| compound | space group | case | expt. | theory | result |
|---|---|---|---|---|---|
| NbN | Pm-3m, #221 | - | NbN (hexagonal epsilon, P63/mmc): bulk modulus = 373 GPa (ceramic, 300 K, ultrasonic measurements) | r²SCAN | incompressibility 266 GPa |
| Al31BiSb16As16 | P2, #3 | no spin | - | HSEsol | density 4.22 g/cm³ |
| Sr2GaTaO6 | I4/m | (121) surface | - | r²SCAN | surface energy 1.3 J m⁻² |
| BiZrO4 | P-1, #2 | - | - | HSE | magnetization M 0.0 μB per atom |